{"compound": "InTe", "space_group": "R-3m, rhombohedral", "system": "-2.4% (0001) biaxial strain", "method": "rev-vdW-DF2", "strain energy per atom [meV atom⁻¹]": 8.441, "⟨σ_∥⟩ (tension positive) [GPa]": -1.503}
{"compound": "NiWTe", "space_group": "P3m1, trigonal", "method": "rVV10", "frequency of the lowest Γ-point optical mode (negative values denote imaginary frequencies) [cm⁻¹]": 96.95}
{"compound": "Ni2SiO4", "space_group": "Fd-3m", "method": "r2SCAN0", "calculated energy gap [eV]": 6.37}
{"compound": "CsRb3Br3I", "space_group": "Amm2, orthorhombic", "method": "r2SCAN+D3(BJ)-ATM", "ε_∞ (isotropic average)": 2.480, "long-wavelength refractive index n_∞ averaged over polarisation directions": 1.575}
{"compound": "La4Y2SnSiC2", "space_group": "I4/mmm, tetragonal", "method": "vdW-DF3-opt1", "remark": "doubtful: the cell and its end members may not have kept one structure", "mixing energy relative to Y6SnSiC2 and La6SnSiC2 in the Fm-3m structure [meV atom⁻¹]": 30.92}
{"compound": "wurtzite InP", "system": "uniaxial strain ∥ [11-20]: -0.8%", "method": "MACE-MPA-0 (machine-learned potential)", "strain energy per atom [meV atom⁻¹]": 0.396, "uniaxial stress (tension positive) [GPa]": -0.596}
{"compound": "NbSbP2O10", "space_group": "P4mm, tetragonal", "system": "+1.6% (001) biaxial strain, out-of-plane dimension fixed", "method": "GGA-PBEsol", "frequency of the lowest Γ-point optical mode (negative values denote imaginary frequencies) [cm⁻¹]": 11.92}
{"compound": "CaYPd6Au4", "space_group": "Immm, orthorhombic", "method": "GGA-PBEsol", "atomic volume [Å³/atom]": 18.4}
{"compound": "VNb2C2", "space_group": "Immm, orthorhombic", "method": "r2SCAN+SOC", "atomic volume [Å³/atom]": 12.1}
{"compound": "rhombohedral Bi2Se3", "space_group": "R-3m", "system": "+2.4% uniaxial strain along [11-20]", "method": "rVV10", "remark": "without LO-TO splitting", "highest-frequency Γ mode without LO–TO splitting [cm⁻¹]": 166, "measured": "unstrained Bi2Se3 (rhombohedral, R-3m): highest zone-centre phonon = 174 cm⁻¹ (Raman spectroscopy)"}
{"compound": "TaMo5", "space_group": "Cmmm, orthorhombic", "system": "+1% (001) biaxial strain", "method": "PET-OMAD-S (machine-learned potential)", "atomic volume [Å³/atom]": 15.8}
{"compound": "SrAl2P2", "space_group": "P63/mmc, hexagonal", "method": "r2SCAN0", "calculated energy gap [eV]": 1.46}